Computed values

## Ta3VO10 in Pm, at 2.5 GPa
PET-OMAD-S (machine-learned potential) results
volume: 13.1 Å³/atom

## SrCaHfTiO6 in F-43m, #216
GGA-PBEsol results
remark: doubtful
harmonic mean of the directional hole effective masses: 1.176 m_0

## Th2Ag in I4/mcm, #140
GGA-PBEsol results
electronic density of states near the Fermi level (within about 0.2 eV): 1.258 states/eV per atom
G_VRH: 28.07 GPa
E_VRH: 75.60 GPa
elastic stiffness c11: 117.7 GPa
elastic stiffness c12: 69.10 GPa
elastic stiffness c13: 63.67 GPa

## zinc metatitanate (ZnTiO3) in Imma, #74
GGA-PBE results
remark: doubtful
m_e*: 0.85 m_0

## GeHf2O6 in C222, #21, ε_biax = +1% in the (100) plane
GGA-PBE results
computed E_g: 4.33 eV

## CrVS4 in P2/m, #10, ε_biax = -3% in the (001) plane
PBE+D3(BJ) results
volume: 15.5 Å³/atom

## wurtzite boron nitride, +1.2% axial strain in the [1-100] direction
revPBE results
volume: 6.1 Å³/atom
lab value: unstrained BN (F-43m): volume 5.91 Å³/atom (diffraction)

## Pt3TeSSe4 in Cm, #8, pressurized to 3 GPa
r2SCAN+D3(BJ) results
distance from selenium to the furthest atom in its first coordination sphere: 2.527 angstrom
relative volume variation: -6.587 %

## CuPt-ordered InGaSb2, +2% strain along [11-20], no Poisson relaxation
r²SCAN results
remark: doubtful: it includes the strain energy of another functional's geometry
strain-induced change in total energy: 0.364 meV/atom

## carborundum (SiC) in P63/mmc, #194, -1% axial strain in the [11-20] direction
GGA-PBE results
c lattice constant: 4.757 angstrom
ρ: 3.951 g/cc
average distance from each atom to its closest neighbor: 2.031 angstrom
shortest C nearest-neighbour distance: 2.031 angstrom
distance from carbon to the furthest atom in its first coordination sphere: 2.044 angstrom
average transverse strain: 0.120 %
lab value: unstrained SiC (hexagonal, P63mc): density 3.21 g/cm³ (293 K)

## NaLi3Ta2Nb2O12 in Cm, +3% biaxial strain in the (001) plane
GGA-PBE results
strain-induced change in total energy: 9.213 meV/atom
mean biaxial stress (tension positive): 3.347 GPa

## cubic Mn3Ga in Fm-3m, #225, treated as non-magnetic
MS2 results
electronic density of states near the Fermi level (within about 0.4 eV): 1.296 states/eV per atom

## WC-type tantalum mononitride
DFT-LDA results
volume: 10.4 Å³/atom
lab value: volume 10.78 Å³/atom (diffraction)

## V4ZnC3 in P63/mmc
GGA-PBE results
E_form: -0.46 eV atom⁻¹

## dihafnium sulfide (Hf2S) in P63/mmc, #194
SevenNet-l3i5 (machine-learned potential) results
volume: 19.5 Å³/atom

## ZrNb2TaSi8 in C222, #21, ε_biax = +2.4% in the (001) plane
r²SCAN results
electronic density of states near the Fermi level (within about 0.4 eV): 0.294 states/eV per atom
strain-induced change in total energy: 23.50 meV/atom
mean biaxial stress (tension positive): 10.01 GPa

## IrPtCo2Cu2 in P3m1, #156, +1.5% strain along [0001], no Poisson relaxation
GGA-PBEsol results
electronic density of states near the Fermi level (within about 0.4 eV): 1.022 states/eV per atom
near-E_F spin polarization: -46.04 %
largest single-site spin moment (m_max): 1.758 Bohr magnetons
strain-induced change in total energy: 3.105 meV/atom
uniaxial tensile stress (negative in compression): 5.371 GPa

## epsilon-tetramanganese nitride
PET-OMat-S (machine-learned potential) results
remark: without LO-TO splitting
highest Γ-point phonon frequency: 613 cm-1

## cubic tripotassium antimonide in Fm-3m, #225, constrained to the K3Bi lattice
GW (G₀W₀@PBEsol) results
computed E_g: 1.26 eV
lab value: K3Sb (cubic, Fm-3m): band gap 1.4 eV (p-type)

## gamma-tin(IV) nitride
SevenNet-l3i5+D3(BJ) (machine-learned potential) results
G_VRH: 78.47 GPa
E_VRH: 203.2 GPa
elastic stiffness c11: 239.6 GPa
elastic stiffness c12: 127.8 GPa
elastic stiffness c44: 98.48 GPa
lab value: shear modulus 64 GPa (γ, spinel, nanoindentation)

## CsBaClBr2 in P4/mmm, #123
DFT-LDA results
lowest zone-centre optic mode frequency (negative when imaginary): -57.03 cm-1

## Cu2PbNP in P4/mmm, #123, pressurized to 4 GPa
WC results
electronic density of states near the Fermi level (within about 0.2 eV): 0.539 states/eV per atom

## CuRu3Al2 in P-3m1, #164
DFT-LDA results
remark: doubtful: it includes the strain energy of another functional's geometry
E_form: -0.23 eV atom⁻¹

## rock-salt PbSe in Fm-3m, -2% biaxial strain in the (111) plane
GGA-PBE results
remark: doubtful: the gap is so narrow that the bands may be crossed or inverted
computed direct gap E_g,dir: 0.347 eV
lab value: unstrained PbSe (rocksalt, Fm-3m): smallest direct gap 0.29 eV (300 K)